First-principles data

At the MACE-MPA-0 (machine-learned potential) level, BaPbMgN6Ge6O6 [R3] shows a V/N of 16 Å³/atom. At the PET-OMAD-S (machine-learned potential) level, orthorhombic YIrZn [Cmcm] shows a V/N of 18 Å³/atom. According to r2SCAN, monoclinic BaCaCoN2 [C2/m] has a V/N of 19 Å³/atom. At the LDA level, cubic CoAsS [P213] shows a V/N of 14 Å³/atom. Experiment gives CoAsS (Pca21) a volume of 14.49 Å³/atom (diffraction). At the r2SCAN+rVV10 level, tetragonal ZrOTe [P4/nmm] shows a V/N of 20 Å³/atom. According to r2SCAN, orthorhombic ordered Zn0.75Hg0.25S0.25Se0.25Te0.5 [Fmm2] has a V/N of 26 Å³/atom. At the r2SCAN+D3(BJ) level, Cu2P [Fm-3m] shows a V/N of 13 Å³/atom. According to r2SCAN, trigonal LiNi2Cu9 [P-3m1] has a V/N of 11 Å³/atom. According to MACE-MPA-0 (machine-learned potential), tetragonal Ta4CrW3N4 [I4mm] has a V/N of 12 Å³/atom. At the PBEsol level, tetragonal CsNaHgTe2 [I-4m2] shows a V/N of 35 Å³/atom. At the PET-OMat-S (machine-learned potential) level, orthorhombic BaBiCuS3 [Cmcm] shows a V/N of 24 Å³/atom. At the HSE06+D3 level, trigonal VCl3 [P-31m] shows a V/N of 24 Å³/atom. When VCl3 (R-3) is measured, the volume is 22.62 Å³/atom (diffraction). At the PET-OMAD-S (machine-learned potential) level, Ir2BiAsS2 [P21] shows a V/N of 18 Å³/atom. At the MS-PBEl level, hexagonal ordered Sr0.5Ca0.5Pt3Ga2 [P6/mmm] shows a V/N of 18 Å³/atom. According to r2SCAN, Nb8BC3 [C2/m] has a V/N of 14 Å³/atom. At the PBEsol level, Li2SeO4 [P4122] shows a V/N of 10 Å³/atom. When Li2SeO4 (R-3) is measured, the volume is 12.41 Å³/atom (diffraction). According to r2SCAN, monoclinic In2GaAl2BAs6 [Cm] has a V/N of 23 Å³/atom. According to MEAM (force field), Fe2Pt [I41/amd] has a V/N of 13 Å³/atom. At the r2SCAN+D3(BJ) level, orthorhombic BaAl2Se4 [Cccm] shows a V/N of 29 Å³/atom. According to r2SCAN, tetragonal BeCd4S5 [I-4] has a V/N of 23 Å³/atom. At the PBEsol level, monoclinic Y8FeSb3Te2Se2 [C2/m] shows a V/N of 26 Å³/atom. At the r2SCAN level, hexagonal Ca5MgSe6 [P-62m] shows a V/N of 31 Å³/atom. According to r2SCAN, orthorhombic PtAu3B4 [C222] has a V/N of 14 Å³/atom. At the PBEsol level, trigonal Ta2W [P-3m1] shows a V/N of 17 Å³/atom. According to PBEsol, monoclinic Ca3HfSn2N6 [C2/m] has a V/N of 13 Å³/atom. At the r2SCAN level, tetragonal Ru2AuAl3 [P4/mmm] shows a V/N of 14 Å³/atom. At the MACE-MPA-0 (machine-learned potential) level, half-Heusler ScNiBi shows a V/N of 20 Å³/atom. According to r2SCAN+D3(BJ), NbMoSe4 [C2/m] has a V/N of 21 Å³/atom. At the PET-OMAD-S (machine-learned potential) level, rhombohedral Rh3In4 [R-3m] shows a V/N of 18 Å³/atom. At the r2SCAN level, triclinic ordered Hf3.5Ti0.5Ru [P1] shows a V/N of 19 Å³/atom. At the r2SCAN+D4 level, orthorhombic Ba6Au3Sb2As [Immm] shows a V/N of 34 Å³/atom. According to LAK, cubic Mn4RhAu3Sb4 [P-43m] has a V/N of 22 Å³/atom.